Simulation summary

| compound | symmetry | theory | remark | result | measured |
|---|---|---|---|---|---|
| tetragonal spinel LiZnNbO₄ | - | HSEsol | - | static dielectric constant 15.3 | static permittivity 14.6 (powder, microwave resonance at 8.7 GHz) |
| spinel ZnCr₂Se₄ | - | OFR2 | - | formation energy -0.72 eV/atom | - |
| Li₂In₂SiS₆ | Cc | r²SCAN | - | cohesive energy 3.80 eV per atom | - |
| hcp Tb | P6₃/mmc | optB88-vdW | - | bulk modulus 42 GPa | bulk modulus 39.9 GPa (α, hcp, isothermal) |
| orthorhombic YAlO₃ | - | r2SCAN0 | - | theoretical band gap 8.60 eV | - |
| spherocobaltite (CoCO₃) | - | revPBE+D3 | D3 may have made this false | bulk modulus 120 GPa | bulk modulus 125 GPa |
| CoPS3 | C2/m | r2SCANh | - | lattice constant a 5.920 Å; lattice constant b 10.270 Å; lattice constant c 6.916 Å; cell angle β 106.78 degrees | a = 5.844, b = 10.127, c = 6.562 Å (monoclinic C2/m, diffraction, on the paper's own axes) |
| MnSO4 | Cmcm | BLYP | - | lattice constant a 5.375 Å; lattice constant b 8.298 Å; lattice constant c 7.027 Å | a = 5.267, b = 8.046, c = 6.848 Å (diffraction, on the paper's own axes) |
| TlAgTe₂ | I4̄m2 | LAK | - | formation energy -0.04 eV/atom | formation enthalpy -62.1 kJ/mol (298 K, EMF) |
| Rb(H₂SeO₃)(HSeO₃) | P2₁2₁2₁ | PBE0 | - | formation energy -1.05 eV/atom | - |
| Na₃Li(SO₄)₂·6H₂O | R3c | r²SCAN | - | elastic constant C33 59.2 GPa; elastic constant C44 14.7 GPa; elastic constant C66 17.7 GPa | - |
| Nb₅Ga₃ | I4/mcm | r²SCAN | - | formation energy -0.41 eV/atom | formation enthalpy -212 kJ/mol, or -0.275 eV per atom (give or take 0.018, by direct synthesis calorimetry) |
| Na₂In₂GeSe₆ | Cc | r²SCAN | - | volume 29.3 Å³/atom | volume 28.33 Å³/atom (293 K, diffraction) |
| RbClO₃ | R3m | PBEsol, harmonic, on the crystal relaxed again in that | without LO-TO splitting | highest zone-center phonon 927 cm-1 | - |
| Rb₂CO₃ | P2₁/c | LAK | - | lattice constant a 5.867 Å; lattice constant b 10.162 Å; lattice constant c 7.119 Å; cell angle β 99.00 degrees | - |
| CsYTe₃O₈ | R3̄ | DFT-LDA | - | theoretical least direct gap 3.36 eV | - |